First-principles data

- HfSnGe4Si2O16 (#8), -3% (100) biaxial strain: PET-OMAD-S (machine-learned potential) E(ε) − E(0) 28.89 meV atom⁻¹, average of the two in-plane principal stresses (tension taken as positive) -16.07 GPa
- intermetallic Hf5Ga3 (#193): r²SCAN a-axis length 7.943 angstrom, c-axis length 5.674 angstrom, density 11.80 g/cm3, average nearest-neighbor distance 2.751 angstrom, minimum distance from Ga to its nearest neighbors 2.725 angstrom, longest center-to-vertex distance in the Ga coordination polyhedron 3.312 angstrom [experiment: a = 7.962, c = 5.677 Å (diffraction)]
- GeSiO4 (#44): PBE (remark: doubtful: it includes the strain energy of another functional's geometry) energy relative to the ordered P-421m structure 4.564 meV atom⁻¹
- cubic perovskite YAlO3 (Pm-3m), at 15 GPa: LDA computed minimum vertical band gap 3.437 eV
- In2GaBP4 (#6): LDA (remark: doubtful: it includes the strain energy of another functional's geometry) formation enthalpy -0.10 eV atom⁻¹
- MnSnSe3 (manganese tin selenide) (#146): MACE-MPA-0 (machine-learned potential) lowest zone-centre optic mode frequency (negative when imaginary) 52.57 cm-1
- zinc blende CdS (#216), +3% (111) biaxial strain: PBE (remark: without LO-TO splitting) highest-frequency Γ mode without LO–TO splitting 208 cm-1 [experiment: CdS (F-43m): highest zone-centre phonon 246 cm⁻¹ (film, 4.1 nm, 100 K, in situ resonant Raman)]
- SnGeBi4Se8, freestanding sheet: LDA (remark: doubtful) electron work function 5.76 eV
- InVAs2I2 (#8): LDA net magnetic moment μ 0.12 μB/atom
- SnNF (#216): vdW-DF-C09 bulk modulus B 140 GPa
- GeSi2C2Sn (#8), +1.5% [010] uniaxial strain: r²SCAN a-axis length 11.43 angstrom, lattice constant b 3.533 angstrom, c-axis length 5.007 angstrom, density 4.900 g/cm3, average nearest-neighbor distance 2.024 angstrom, minimum distance from Ge to its nearest neighbors 2.306 angstrom
- intermetallic LaYPt4Ga4 (#99): PBE (remark: doubtful) DOS at EF 0.680 states/eV per atom
- HfNb5N6 (hafnium niobium nitride) (#187): LDA (VWN) near-Fermi-level density of states (DOS, window half-width ≈ 0.4 eV) 0.238 states/eV per atom
- ScAlN2 (scandium aluminum nitride) (#141): r²SCAN (remark: doubtful: it includes the strain energy of another functional's geometry) ΔE relative to P3m1 -35.31 meV atom⁻¹
- Co3Cu2 (P3m1), -2% biaxial strain in the (0001) plane: PBEsol net magnetic moment μ 0.94 μB/atom
- TaMoCSi (#160): r²SCAN cell volume per atom 13.6 Å^3/atom
- intermetallic RuCoPtNi (#47), in the unit cell of FeCoPtNi: PBE near-Fermi-level density of states (DOS, window half-width ≈ 0.2 eV) 1.520 states/eV per atom, spin polarization near the Fermi level -10.65 %, maximum local spin moment 1.264 μB
- GdLaBr6, sheet: HSE06 net magnetic moment μ 0.88 μB/atom
- Hf3ZrO8 (P4/mmm): PBE formation enthalpy -3.37 eV atom⁻¹
- brucite-type H2CdO2, -2.4% (0001) biaxial strain: PBE+D3(BJ) E(ε) − E(0) 5.715 meV atom⁻¹, average of the two in-plane principal stresses (tension taken as positive) -3.601 GPa
- intermetallic Pt2Cu3Al3 (#187): PBE cell volume per atom 15.1 Å^3/atom
- Mg5ZnO6 (magnesium zinc oxide) (#12), strained +1.5% in shear between [001] and [010]: HSE06@PBE computed bandgap energy 5.48 eV
- hcp Re (P63/mmc): MACE-MPA-0 (machine-learned potential) cell volume per atom 15.2 Å^3/atom [experiment: volume 14.71 Å³/atom (diffraction)]
- Mg2SnSiN4 (#82), external pressure of 4 GPa: PBEsol relative volume variation -2.457 %